Simulation summary

[rigid-ion Morse (force field)] ordered Sn0.25Ge0.25Si0.5O2 (#6): V/N = 9.5 Å3/atom
[PBE] Cd3Ti intermetallic (#225), P = 8 GPa: mean Fermi velocity ⟨vF⟩ = 2.823 10⁵ m/s
[PBEsol] rutile CrO2 (P42/mnm), -2.4% biaxial strain in the (110) plane, other dimensions held: nearest-neighbor distance averaged over all atoms = 1.851 Å, d_min(Cr–first shell) = 1.834 Å, largest Cr–ligand distance in the first coordination shell = 1.877 Å
[r2SCAN] CoNiGeSi (#25), (100) in-plane biaxial strain of -1%: mean Fermi velocity ⟨vF⟩ = 3.212 10⁵ m/s, strain energy = 1.353 meV/atom, half-trace of the in-plane stress tensor (compression negative) = -1.592 GPa
[PET-MAD-S 1.6+D3(BJ) (machine-learned potential)] Hf2ZrSe6 (hafnium zirconium selenide) (#162), P = 3 GPa: lowest q = 0 optical phonon frequency ν_opt (minus sign if imaginary) = 59.91 cm⁻¹
[HSE06] WS2 (P63/mmc), +2% biaxial strain in the (0001) plane: calculated direct band gap = 2.090 eV; vs measured: unstrained WS2 (P63/mmc): smallest direct gap = 1.98 eV (300 K, A exciton transition energy, exciton binding not added)
[MACE-MPA-0 (machine-learned potential)] LiBaP (lithium barium phosphide) (#187): V/N = 25.9 Å3/atom
[PET-MAD-S 1.6 (machine-learned potential)] GaAl5P6 (Cm): V/N = 20.5 Å3/atom
[PBEsol] ordered Mg0.2Hg0.8S (#82): V/N = 24.9 Å3/atom
[PBEsol] NiCuAl2 intermetallic (#10), (001) in-plane biaxial strain of +1%: V/N = 12.8 Å3/atom
[PBE+D3] NaPSeTe (#156): V/N = 31.7 Å3/atom
[LDA] VTiSi2 (vanadium titanium silicide) (#47): calculated electronic band gap = 0.00 eV
[PBE] ordered Hf0.75Zr0.25O2 (#121): mass per unit volume = 9.238 g cm⁻³, nearest-neighbor distance averaged over all atoms = 2.064 Å
[PET-MAD-S 1.6 (machine-learned potential)] hexagonal gallium phosphide: modulus of rigidity (Hill average) = 50.42 GPa, isotropic Young's modulus in the Voigt–Reuss–Hill (VRH) scheme = 124.9 GPa, energy relative to zinc blende = 7.94 meV/atom, Voigt-Reuss-Hill Poisson ratio ν_VRH = 0.239, hardness (Vickers, empirical estimate) = 7.613 GPa, polycrystalline longitudinal sound velocity = 5.963 km s⁻¹; vs measured: GaP (F-43m): shear modulus = 55.3 GPa (isotropic average of measured elastic constants), Poisson's ratio = 0.31 (single crystal), Knoop hardness = 9.5 GPa, longitudinal speed of sound = 6.32 km/s (298 K); GaP (zincblende, F-43m): Young's modulus = 142.9 GPa (isotropic polycrystal average)
[GFN1-xTB (tight binding)] GeSi3C4 (Pmm2): V/N = 11.5 Å3/atom
[PBEsol] Cr3Fe3GaBi intermetallic (#6), ε_[100] = -3%, uniaxial (remark: doubtful): N(E) within ~0.2 eV of EF = 0.923 states/eV per atom, near-EF spin polarization = -15.72 %, largest on-site spin moment = 2.266 Bohr magnetons, strain energy = 1.948 meV/atom, uniaxial stress (tension positive) = -1.055 GPa
[PBE] Li4Au3Cu3Ge2 (Cm): unit-cell parameter a = 8.625 Å, unit-cell parameter b = 5.455 Å, cell length c = 9.151 Å, mass per unit volume = 7.870 g cm⁻³, nearest-neighbor distance averaged over all atoms = 2.626 Å, β (conventional cell) = 110.7 degrees
[PBE] B20 ruthenium monosilicide, (001) in-plane biaxial strain of -2.25%: mass per unit volume = 8.209 g cm⁻³, nearest-neighbor distance averaged over all atoms = 2.391 Å, d_min(Ru–first shell) = 2.391 Å, largest Ru–ligand distance in the first coordination shell = 2.905 Å, strain perpendicular to the (001) plane = 2.727 %; vs measured: unstrained RuSi (FeSi type, P213): density = 8.25 g/cm³
[PBE] rubidium hexafluoroarsenate (#148), with the lattice vectors of KAsF6: elastic constant C33 = 52.24 GPa, elastic constant C44 = 5.28 GPa, Voigt-Reuss-Hill Poisson ratio ν_VRH = 0.302, polycrystalline longitudinal sound velocity = 2.889 km s⁻¹, speed of sound (shear waves, polycrystal) = 1.538 km s⁻¹, Debye temperature from elastic constants = 205.2 K
[HSE06@PBE] ordered Cd0.5Zn0.5WO4 (#3): calculated electronic band gap = 4.71 eV
[PBE] cubic perovskite lead titanate, P = 7.5 GPa: V/N = 12.0 Å3/atom; vs measured: PbTiO3 (P4mm) at ambient pressure: volume = 12.66 Å³/atom (90 K, diffraction)
[PBEsol] ordered Ta0.5Nb0.5HfGe2 (#47): N(E) within ~0.2 eV of EF = 0.469 states/eV per atom
[HSE06] nickel oxide (#131), ε_[100] = +2%, uniaxial: calculated direct band gap = 2.273 eV; vs measured: unstrained NiO (R-3m): band gap = 4.0 eV (powder, O K-edge x-ray emission and absorption)
[SCAN] CaHfAs2 (calcium hafnium arsenide) (#166), (0001) in-plane biaxial strain of +1%: N(E) within ~0.2 eV of EF = 0.119 states/eV per atom
[GFN1-xTB (tight binding)] Ga2AlAs3 (gallium aluminum arsenide) (#156) (remark: without LO-TO splitting): maximum zone-center phonon frequency (no LO-TO splitting) = 329 cm⁻¹
[PBE+U] AgFeSiO4 (Pnma): V/N = 11.9 Å3/atom
[PBE] ScNi5 (P6/mmm), -1.6% uniaxial strain along [0001]: average Poisson strain = 0.416 %
[PBEsol] BaSrTi2O6 (R3m), +0.75% biaxial strain in the (0001) plane: calculated direct band gap = 2.118 eV; vs measured: BaSrTi2O6 (alloy, Pm-3m): smallest direct gap = 3.96 eV (film, optical transmittance)
[PBEsol] AsAl2BN4 (#8): electron effective mass m* = 1.05 m_0
[PBE] Cs3PBr6 (#225): unit-cell parameter a = 11.99 Å, mass per unit volume = 3.504 g cm⁻³, nearest-neighbor distance averaged over all atoms = 3.007 Å
[PBE] InAlSTe2, freestanding sheet (remark: doubtful): work function Φ = 5.47 eV
[r2SCAN] Ga2AlP3 (P63mc): hole effective mass (harmonic mean over directions) = 0.322 m_0